DFT results

r²SCAN predicts that C1 Hf3 P3 Zr1 [Amm2, orthorhombic] has a calculated band gap of 0.0 eV.

LAK gives La2 Ni1 Se6 Zn1 [R-3, rhombohedral] a calculated band gap of 0.0 eV.

r²SCAN gives C1 Ge7 Si6 Sn2 [P3m1, trigonal] a calculated band gap of 0.0 eV.

PW91 gives Rh1 Ru2 [Cmcm, orthorhombic] a calculated band gap of 0.0 eV.

r2SCAN+D3(BJ) gives Al2 As3 Ga4 P3 [P3m1, trigonal] ([11-20] axis strained uniaxially by -0.5%) a calculated band gap of 1.3 eV.

GW (G0W0 from PBE) gives YAlO3 [Imma] a calculated band gap of 6.4 eV.

PBEsol predicts that Na2 O2 Pt1 [Immm, orthorhombic] ((001) plane strained biaxially by +1.2%) has a calculated band gap of 1.3 eV.

PBEsol gives C2 Ti1 V1 [R-3m, rhombohedral] ([1-100]–[0001] shear strain: +3.38%) a calculated band gap of 0.0 eV.

HSEsol predicts that Ge1 O4 Ti1 [P2_1/c, monoclinic] has a calculated band gap of 3.1 eV.

r²SCAN predicts that B4 MgO has a calculated band gap of 4.2 eV. In the lab, MgO (Fm-3m) shows a band gap of 7.7 eV (direct, optical).

PBE predicts that Al1 Mn1 [Pm-3m, cubic] (at the lattice parameters of MnFe) has a calculated band gap of 0.0 eV.

PBE gives ordered Mg0.375Zn0.625S0.125Se0.875 [Pm, monoclinic] ((010) plane strained biaxially by -3%) a calculated band gap of 1.6 eV.

PBE gives WMoN2 [P-3m1] (-1.5% uniaxial strain along [0001]) a calculated band gap of 0.0 eV.

HSE06@PBE gives Cl2 F1 Na3 [I4/mmm, tetragonal] (at the lattice parameters of Ag3Cl2F) a calculated band gap of 6.5 eV.

HSE06 gives sulvanite Cu3TaS4 (at the lattice parameters of Cu3TaSe4) a calculated band gap of 3.0 eV. As measured, unstrained Cu3TaS4 (P-43m) has a band gap of 2.83 eV (powder, optical spectroscopy).

WC gives Br1 Sb1 Si1 [P3m1, trigonal] (at the lattice parameters of SiSbI) a calculated band gap of 0.0 eV.

PBEsol predicts that ordered Sc0.6Al0.4N [I4/mmm, tetragonal] ([110]–[001] shear strain: +2.25%) (remark: doubtful: the gap is so narrow that the bands may be crossed or inverted) has a calculated band gap of 0.1 eV.

MS2 gives C5 Ta2 Ti2 V1 [R-3m, rhombohedral] ((0001) plane strained biaxially by -1.5%) a calculated band gap of 0.0 eV.

PBEsol predicts that rock-salt CsCl [Fm-3m] has a calculated band gap of 4.9 eV. Measurements on CsCl (Pm-3m) find a band gap of 8.3 eV.

GFN1-xTB (tight binding) predicts that 3C-SiC [F-43m] (-3% uniaxial strain along [110]) has a calculated band gap of 1.7 eV. In the lab, unstrained SiC (3C, F-43m) shows a band gap of 2.39 eV.

WC gives Co7 Ni1 [Pmm2, orthorhombic] a calculated band gap of 0.0 eV.

HSE06 predicts that O2 Ti1 [Pca2_1, orthorhombic] (at 7.5 GPa) has a calculated band gap of 3.7 eV. Experimentally, O2 Ti1 (phase not stated) at ambient pressure has a band gap of 3.03 eV (0 K).

GW (G0W0 from LDA) gives Mo2Se3Te [P3m1] (-1.2% biaxial strain in the (0001) plane) a calculated band gap of 0.9 eV. In the lab, Mo2Se3Te (alloy, P63/mmc) shows an optical gap of 1.42 eV (1 layer, photoluminescence peak).

PBEsol predicts that Cu1 W1 [Cmme, orthorhombic] (at the lattice parameters of WAg) has a calculated band gap of 0.0 eV.

PBEsol+D3(BJ) gives Mg2SiO4 [Fd-3m] a calculated band gap of 5.1 eV. In the lab, Mg2SiO4 (forsterite, Pnma) shows an optical gap of 7.5 eV (single crystal, onset of absorption, possibly excitonic, band gap may be higher, optical transmission).

PBE+D3(BJ) gives Bi2 Cd3 Cl8 S2 [C2/m, monoclinic] a calculated band gap of 2.7 eV.

PW91 predicts that Al1 Co1 Fe2 [P4/mmm, tetragonal] has a calculated band gap of 0.0 eV.

LDA gives CsO3Cl [R3m] (+1.5% biaxial strain in the (11-20) plane) a calculated band gap of 5.2 eV.

revTPSS gives Cd1 Pb1 S1 Se1 [R3m, rhombohedral] a calculated band gap of 0.8 eV.

mBJ gives Pb1 S1 Sn1 Te1 [Pmm2, orthorhombic] ((001) plane strained biaxially by +1.5%) a calculated band gap of 0.4 eV.

HSE06@PBE gives Cd1 Cl1 Cs1 I2 [Pmmm, orthorhombic] (+1% (010) biaxial strain, out-of-plane dimension fixed) a calculated band gap of 2.5 eV.

HSE06@PBE gives ordered Mg0.5Zn0.5WO4 [P2, monoclinic] a calculated band gap of 5.0 eV.